First-principles data

When nickeline (NiAs) in P63/mmc (+2.25% uniaxial strain along [11-20]) is calculated with DFT (LDA), the average volume per atom is 13.6 A^3/atom. In experiments on unstrained NiAs (P63/mmc), the volume is 14.07 Å³/atom (diffraction).

We ran MACE-MPA-0 (machine-learned potential) on cubic TiSnPb₂O₆ in Fm3̄m (3 GPa) and found that its Hill-averaged shear modulus G_H is 24.44 GPa, its Young's modulus (Voigt–Reuss–Hill average) is 70.08 GPa, its elastic stiffness constant C11 is 290.2 GPa, its elastic stiffness constant C12 is 118.4 GPa and its elastic stiffness constant C44 is 6.65 GPa.

When orthorhombic TaBiPb₂O₆ in Amm2 is calculated with r2SCAN+rVV10, the average volume per atom is 16.4 A^3/atom.

When rhombohedral Zn₃GeO₄ in R3m is calculated with hybrid DFT (HSE06), the calculated band gap E_g is 1.24 eV.

We ran DFT (PBEsol) on orthorhombic PbSi₃C₂Ge₂ in Pmm2 and found that its average volume per atom is 17.8 A^3/atom.

We ran DFT (PBE) on orthorhombic AlCu₂Ni in Cmmm (+3% (010) biaxial strain) and found that its distance from aluminum to the furthest atom in its first coordination sphere is 2.797 Å and its strain along the (010) plane normal is -5.540 %.

When monoclinic Al₆GaYN₈ in C2/m is calculated with DFT (PBEsol), the hole conductivity effective mass (directional harmonic mean) is 0.510 m_e.

We ran DFT (r2SCAN) on In4GaAlN6 in P3m1 and found that its Hill-averaged shear modulus G_H is 66.29 GPa, its Young's modulus (Voigt–Reuss–Hill average) is 174.1 GPa, its elastic stiffness constant C11 is 245.2 GPa, its elastic stiffness constant C12 is 109.8 GPa and its elastic stiffness constant C13 is 100.1 GPa.